DFT results

PBEsol predicts that TaMoSiC3 (space group Cm) has a bulk elastic modulus of 223 GPa.
LDA gives a neutral arsenic monovacancy (VAs) in tetragonal CaCo2As2 (space group #139) (25-site supercell) an average DOS within approximately ±0.4 eV of the Fermi level of 0.917 states/eV per atom, a near-EF spin polarization of -6.39 %, a total spin moment ms of the cell of 4.697 μB and a largest on-site spin moment of 0.529 μB.
r²SCAN gives iron on the cobalt site (FeCo) (next to 5 Co, 2 Nb and 6 Ti) in monoclinic Ti5NbCo6 (space group #12) (substitution level 1/12) a substitutional energy of 0.5 eV.
optB88-vdW gives the orthorhombic Sc3As2Se (100) surface (space group #71) (7.6-Å-thick slab) an average DOS within approximately ±0.2 eV of the Fermi level of 0.528 states/eV per atom.
HSE06 gives the orthorhombic Co3NiSiGe (100) surface (space group #31) (7.4-Å-thick slab) an average DOS within approximately ±0.2 eV of the Fermi level of 0.216 states/eV per atom, a near-EF spin polarization of 8.17 % and a largest on-site spin moment of 1.878 μB.
AM05 gives a neutral P interstitial in MnPt5P (space group P4/mmm) (28-atom cell, from the pure elements) (remark: doubtful: it includes the strain energy of another functional's geometry) an E_f of 1.2 eV.
PBEsol+D3(BJ) predicts that a (100)-oriented film of Mg4CuZn (~13 Å thick, outermost Mg replaced by In) has an average DOS within approximately ±0.2 eV of the Fermi level of 0.393 states/eV per atom.
HSE06 gives the (001) surface of KTlCl4 (space group I41/a) (7.5 Å film) a mean nearest-neighbour distance of 2.563 Å, a film thickness measured between the outermost atomic centers of 6.636 Å and a shortest nearest-neighbor distance of 2.426 Å.
PBEsol gives orthorhombic BaPdRhCd (space group #31) (remark: doubtful: the cell and its end members may not have kept one structure) a mixing energy relative to BaPd2Cd and BaRh2Cd in the Pmmn structure of 35.49 meV/atom.
HSE06 predicts that the hexagonal TiRh3 (0001) surface (space group #194) (10.8-Å-thick slab) (remark: doubtful: it includes the strain energy of another functional's geometry) has a surface formation energy of 2.3 J/m2.
r²SCAN gives the monoclinic Ba3Pd2Ge4 (110) surface (space group #12) (11.9-Å-thick slab) an average DOS within approximately ±0.2 eV of the Fermi level of 0.634 states/eV per atom.
r²SCAN predicts that the (010) surface of Ba2SbSnP (space group P21/m) (4.6 Å film) has an electron affinity of 3.2 eV.
PBEsol gives the (10-11) surface of CaSnO3 (space group R-3) (4.5 Å film) a surface formation energy of 1.0 J/m2.
r²SCAN predicts that the tetragonal TaNbCrRu (110) surface (space group #99) (4.4-Å-thick slab) has a mean nearest-neighbour distance of 2.565 Å, a film thickness measured between the outermost atomic centers of 2.350 Å and a shortest nearest-neighbor distance of 2.550 Å.
r²SCAN predicts that tetragonal AuGeAs2 (space group #122) has an average DOS within approximately ±0.4 eV of the Fermi level of 0.404 states/eV per atom.
SG4 gives Y4Ga2O (space group I4/mmm) an average DOS within approximately ±0.4 eV of the Fermi level of 0.575 states/eV per atom.
r²SCAN gives rhombohedral Co3CSn (space group #166) an average DOS within approximately ±0.4 eV of the Fermi level of 0.472 states/eV per atom, a near-EF spin polarization of -34.84 % and a largest on-site spin moment of 0.995 μB.
PBEsol predicts that neutral antisite germanium on the lithium sublattice (GeLi) (site 2 of 2) in rhombohedral Li2PbGeCl6 (space group #146) (40-atom cell, μi = μi(pure element)) has an E_f of 4.7 eV.
MS-B86bl gives rhombohedral SnGe6Si (space group #160) an average DOS within approximately ±0.4 eV of the Fermi level of 0.039 states/eV per atom.
TASK predicts that neutral antisite antimony on the iron sublattice (SbFe) in trigonal Ca3Fe3Si2SbO14 (space group #150) (46-site supercell) (remark: not the ground state) has a total spin moment ms of the cell of 23 μB and a largest on-site spin moment of 4.075 μB.
In the lab, MoIr3 (P63/mmc) shows a volume of 14.29 Å³/atom (diffraction). PBEsol predicts that D019 MoIr3 has an atomic volume of 14 A^3/atom.
SevenNet-l3i5+D3(BJ) (machine-learned potential) predicts that CsLiTeCl6 (space group P312) has an E_f of -1.3 eV atom⁻¹.
rVV10 predicts that the tetragonal NpNi2Ge2 (100) surface (space group #139) (4.0-Å-thick slab) (remark: not the ground state) has a surface formation energy of 1.3 J/m2.
r²SCAN predicts that Mn6Fe3Co2Ge (space group Cmmm) has an average DOS within approximately ±0.4 eV of the Fermi level of 0.674 states/eV per atom, a near-EF spin polarization of 62.33 % and a largest on-site spin moment of 2.933 μB.
HSE06 gives the tetragonal BaCuPS4 (100) surface (space group #82) (13.5-Å-thick slab) a mean nearest-neighbour distance of 2.233 Å, a film thickness measured between the outermost atomic centers of 11.87 Å and a shortest nearest-neighbor distance of 2.003 Å.
r²SCAN gives bromine on the sulfur site (BrS) (site 1 of 3) in orthorhombic HfSnS3Se (space group #44) (substitution level 1/12) a lattice constant a of 7.389 Å, a unit cell dimension b of 7.485 Å, a unit-cell parameter c of 10.88 Å, a mean distance between the dopant and its 3 nearest neighbours of 2.901 Å and a relative variation of the volume per atom of 2.294 %.
HSE06 predicts that a neutral Si-on-Pt antisite in Ca2PtSi (space group R3m) (28-atom cell, from the pure elements) (remark: doubtful: it includes the strain energy of another functional's geometry) has an E_f of 1.5 eV.
HSE12s predicts that the orthorhombic GdAlO3 (100) surface (5.3-Å-thick slab) has an electron affinity of 2.1 eV.
r²SCAN+D3(BJ) predicts that a two-dimensional crystal of monoclinic Bi2STeI2 (space group #6) (2 layers thick) (remark: doubtful) has an IP of 6.4 eV.
optPBE-vdW predicts that iridium on the palladium site (IrPd) in trigonal PdTe2 (space group #164) (dopant: Ir, 16.7%) has an average DOS within approximately ±0.4 eV of the Fermi level of 0.485 states/eV per atom.
PBEsol predicts that phosphorus on the arsenic site (PAs) in chalcopyrite ZnSnAs2 (substitution level 1/16) has a substitutional energy of 0.0 eV.
HSE06 predicts that the orthorhombic MgCdS2 (010) surface (space group #26) (7.0-Å-thick slab) has a calculated Eg^dir of 3.459 eV.